DFT results

1. cubic CaMgNi4 (space group F-43m): r²SCAN V/N 14.0 Å³ per atom
2. monoclinic Ca2Ti3O8 (space group C2/m): r²SCAN V/N 12.3 Å³ per atom
3. LiRh6P4 (space group P-6m2): r²SCAN V/N 13.6 Å³ per atom
4. orthorhombic ThSeS (space group Pnma): HSE06 V/N 23.6 Å³ per atom
5. ScGa3Al2 (space group P-3m1): r²SCAN V/N 16.7 Å³ per atom
6. cubic Lu2PtSi (space group Fm-3m): r²SCAN V/N 20.1 Å³ per atom
7. Zr2Nb6C7 (space group P4332): r²SCAN V/N 12.5 Å³ per atom
8. trigonal Ta2SiCS4 (space group P-3m1): r²SCAN+rVV10 V/N 16.8 Å³ per atom
9. CuNi2O4 (space group P2/m): r²SCAN V/N 10.1 Å³ per atom
10. NbWO2Cl4 (space group C2/m): r²SCAN+rVV10 V/N 19.4 Å³ per atom
11. rhombohedral MgAl2O4 (space group R32): r²SCAN V/N 15.7 Å³ per atom [measured: MgAl2O4 (Fd-3m): volume 9.87 Å³/atom (diffraction)]
12. cubic CaSn3Te4 (space group Pm-3m): r²SCAN V/N 32.4 Å³ per atom
13. tetragonal LiSr2PdH6 (space group P4/mmm): r²SCAN V/N 11.2 Å³ per atom
14. cubic SrIrPb3 (space group Pm-3m): r²SCAN V/N 31.0 Å³ per atom
15. rhombohedral ordered In0.2Ga0.4Al0.4Sb (space group R3m): r²SCAN+rVV10 V/N 30.0 Å³ per atom
16. Na3Sc(BO3)2 (space group P-3): r²SCAN V/N 11.5 Å³ per atom [measured: Na3Sc(BO3)2 (P21/c): volume 11.13 Å³/atom (153 K, diffraction)]